At the HSE06@PBE level, the zincblende ZnS (110) surface (13.3 Å film) shows an electron affinity of 3.3 eV. Measurements on it find an electron affinity of 3.8 eV ((110) face, photoemission ionisation energy minus band gap).
At the RPBE level, a neutral B vacancy in a sheet of BN (32-atom cell) shows an electron affinity of 5.7 eV.
At the PBEsol+D3(BJ) level, an atomically thin sheet of ordered Al0.5Ga0.5Te shows an electron affinity of 3.4 eV.
At the PBE0@PBE level, the (001) surface of Hf2N2O in C2/c (7.2 Å film) shows an electron affinity of 3.2 eV.
At the HSE06@PBE level, the ordered SnS1.5Se0.5 (110) surface in Imm2, orthorhombic (15.7 Å film) shows an electron affinity of 5.1 eV.
At the DFT (PBEsol) level, the Si2GeN4 (010) surface in P21/m, monoclinic (4.4 Å film) shows an electron affinity of 5.2 eV.
At the DFT (PBEsol) level, the (11-20) surface of MgCdZn2O4 in P3m1 (6.6 Å film) shows an electron affinity of 4.4 eV.
At the LAK level, the ordered Sn0.5Ge0.5Te (010) surface in Cm, monoclinic (4.3 Å film) shows an electron affinity of 3.7 eV.